Within HSE06, SnPbGe2 (Pmc21) (-1.6% biaxial strain in the (001) plane) is found to have an energy relative to the unstrained cell of 5.351 meV/atom and a mean in-plane stress, positive in tension of -1.878 GPa.
W2GaC (P63/mmc) (external pressure of 4.5 GPa) was studied in MACE-MPA-0 (machine-learned potential), where its lowest optical phonon at the zone centre (negative if imaginary) equals 56.98 cm⁻¹.
Within optPBE-vdW, Ba3RhO6 (C2/m) (remark: not the ground state) is found to have a density of states within about 0.2 eV of the Fermi level of 0.292 states/eV per atom, a spin polarisation near the Fermi level of 12.23 % and a largest spin moment on one atom of 1.427 μB.
InBiSe4 (P2/c) was studied in r2SCAN, where its density equals 5.743 g/cm³, its mean distance to the nearest neighbour equals 2.577 Å, its lattice constant a equals 5.207 Å, its lattice constant b equals 9.996 Å, its lattice constant c equals 7.176 Å and its β of the conventional cell equals 97.97 °.
Within r2SCAN, Ti3MoIr2 (Cmmm) (under biaxial strain of +1% in the (001) plane, other dimensions fixed) is found to have a density of states within about 0.2 eV of the Fermi level of 0.352 states/eV per atom, an energy relative to the unstrained cell of 4.808 meV/atom and a mean in-plane stress, positive in tension of 5.105 GPa.
Within optB88-vdW, CsSiH2 (C2) is found to have a formation energy of -0.20 eV per atom.
Within r2SCAN+D3(BJ)-ATM, SrLaAg2Ga2 (P-3m1) (under uniaxial strain of +1.2% in the [11-20] direction) is found to have a density of states within about 0.2 eV of the Fermi level of 0.839 states/eV per atom, an energy relative to the unstrained cell of 0.233 meV/atom and a uniaxial stress, positive in tension of 0.482 GPa.
Ti2PdSb3 (P-4m2) (keeping the Hf2PdSb3 lattice) was studied in HSE06, where its density of states within about 0.2 eV of the Fermi level equals 0.486 states/eV per atom.
Within PET-MAD-S 1.6 (machine-learned potential), molybdenum phosphide (MoP) (P-6m2) (under uniaxial strain of +0.8% in the [1-100] direction) (remark: without LO-TO splitting) is found to have a highest zone-center phonon frequency of 368 cm⁻¹. Measurements on unstrained MoP (P-6m2) find a highest zone-centre phonon of 409 cm⁻¹ (single crystal, Raman at room temperature).
Within HSE06, SnGe2SiO8 (P2/m) is found to have a lattice constant a of 4.409 Å, a lattice constant b of 2.901 Å, a lattice constant c of 8.940 Å, a density of 6.100 g/cm³, a mean distance to the nearest neighbour of 1.857 Å and a β of the conventional cell of 90.20 °.
Within r2SCAN+rVV10, ordered Hf0.2Zr0.8Se2 (P-3m1) (under uniaxial strain of +2% in the [11-20] direction) (remark: without LO-TO splitting) is found to have a highest zone-center phonon frequency of 261 cm⁻¹.
Co2FeAl (Fm-3m) (under uniaxial strain of -3.6% in the [001] direction) was studied in PBEsol, where its volume equals 11.0 Å³ per atom.
Rb2PdS2 (Immm) was studied in PET-OMat-S+D3(BJ) (machine-learned potential), where its shear modulus (Hill average) equals 18.86 GPa, its Young's modulus (Hill average) equals 48.15 GPa, its Poisson's ratio (Hill average) equals 0.277, its longitudinal speed of sound in a polycrystal equals 3.725 km/s, its transverse speed of sound in a polycrystal equals 2.070 km/s and its elastic Debye temperature equals 232.4 K.
Zr3S2Se2Te2 (C2/m) was studied in r2SCAN+D3(BJ)-ATM, where its theoretical band gap equals 0.00 eV.
InHOSe (P21/m) was studied in r2SCAN+D3(BJ) (remark: doubtful: it includes the strain energy of another functional's geometry), where its formation energy equals -1.09 eV per atom.
Within r2SCAN, hexagonal diamond tin (P63/mmc) (biaxial ε_∥ = -1%, (0001) plane) is found to have a density of states within about 0.2 eV of the Fermi level of 0.025 states/eV per atom, an energy relative to the unstrained cell of 2.153 meV/atom and a mean in-plane stress, positive in tension of -1.030 GPa.